Computed values

When BaCu$_2$Sn$_2$ (P4/nmm, no. 129) is calculated with r2SCAN-L, the calculated E$_g$ is 0.0 eV.
When Rh$_4$CuAl$_5$ (P4/mmm, no. 123) is calculated with BLYP, the mean density of states in a window of roughly ±0.2 eV centred on E$_F$ is 0.243 states/eV per atom.
When Ga$_5$AlP$_2$Sb$_4$ (C2, no. 5) is calculated with PBEsol, the calculated lowest direct band-gap energy E$_{dir}$ is 0.540 eV.
We ran r2SCAN on PtCo$_2$Ni$_9$ (P4/mmm, no. 123) (at 4 GPa) and found that its polycrystalline transverse sound velocity is 3.118 km s⁻¹ and its Debye temperature Θ$_D$ from the average sound velocity is 468.6 K.
When 2H-vanadium(IV) telluride is calculated with HSE06, the maximum spin magnetic moment on a single atom is 1.493 μB.
We ran PET-OMat-S (machine-learned potential) on Pd2AuAgSn4 (P-3m1) (+0.5% uniaxial strain along [0001]) and found that its E$_{strain}$ is 0.097 meV per atom and its uniaxial stress (+ tensile, − compressive) is 0.249 GPa.
When TlNiAlF$_6$ (P312, no. 149) is calculated with HSE06, the maximum spin magnetic moment on a single atom is 1.795 μB.
When Mn$_2$Co$_3$ (R-3m, no. 166) is calculated with PET-OMat-S (machine-learned potential), the elastic stiffness coefficient c$_{44}$ is 76.69 GPa, the ν$_{VRH}$ is 0.233, the isotropic aggregate V$_P$ is 5.480 km s⁻¹, the polycrystalline transverse sound velocity is 3.232 km s⁻¹ and the Debye temperature Θ$_D$ from the average sound velocity is 468.1 K.
We ran optB86b-vdW+SOC on MoCr$_3$ (Cmcm, no. 63) and found that its mean density of states in a window of roughly ±0.2 eV centred on E$_F$ is 0.773 states/eV per atom.
When scheelite-type calcium molybdenum oxide ((100) in-plane biaxial strain of +0.8%) is calculated with BEEF-vdW, the mean atomic volume is 14 A^3/atom. Experiment gives unstrained CaMoO4 (I41/a) a volume of 12.99 Å³/atom (298 K, diffraction).
When tin monocarbide (P-6m2, no. 187) is calculated with WC, the mean density of states in a window of roughly ±0.2 eV centred on E$_F$ is 0.468 states/eV per atom and the average Fermi velocity is 8.230 10⁵ m/s.
When MnPd (P4/mmm) (at 3 GPa) is calculated with WC (remark: not the ground state; doubtful: the average over energy may be far from the value at the Fermi level itself, and can even change the other way), the mean density of states in a window of roughly ±0.2 eV centred on E$_F$ is 0.442 states/eV per atom.
We ran rev-vdW-DF2 on VMo2TaSe8 (P3m1) (+1.5% uniaxial strain along [11-20], other dimensions held) and found that its mean density of states in a window of roughly ±0.4 eV centred on E$_F$ is 0.324 states/eV per atom, its spin polarization near E$_F$ is -11.03 %, its maximum spin magnetic moment on a single atom is 0.878 μB, its E$_{strain}$ is 2.177 meV per atom and its uniaxial stress (+ tensile, − compressive) is 2.271 GPa.
When CrPt12Zn3 (P4/mmm) (-1.5% biaxial strain in the (001) plane) is calculated with r2SCAN, the strain perpendicular to the (001) plane is 1.816 %.
We ran PET-MAD-S 1.6 (machine-learned potential) on Nb$_4$N$_3$ (Cmmm, no. 65) (remark: without LO-TO splitting) and found that its highest optical phonon frequency at Γ is 581 cm⁻¹.
When CdMoIr$_2$ (P4/mmm, no. 123) is calculated with PBEsol, the Debye temperature Θ$_D$ from the average sound velocity is 357.5 K.